| Crystal | Symmetry | Method | Result | lab value |
|---|---|---|---|---|
| cristobalite-type BAsO4 | I-4 | r2SCAN | electron mass (in the ab plane) 0.71 m_e; electron mass (along c) 0.62 m_e | - |
| MgGa2SnO6 | R3, No. 146 | r2SCAN | field gradient Vzz (Mg) 0.62 ×10²¹ V/m²; field gradient's asymmetry (Mg) 0.00; quadrupole coupling size (Mg) 2.96 MHz; highest NQR line (Mg) 0.888 MHz; field gradient Vzz (Sn) 3.76 ×10²¹ V/m²; field gradient's asymmetry (Sn) 0.00 | - |
| Ca3WO6 | C2/m, No. 12 | r2SCAN | volume 13.1 Å³ per atom | Ca3WO6 (P21/c): volume = 12.91 Å³/atom (diffraction) |
| HfIr2Pt | P4/mmm, No. 123 | r2SCAN | interband ε2 (3 eV) 32; interband ε2 (5 eV) 14 | - |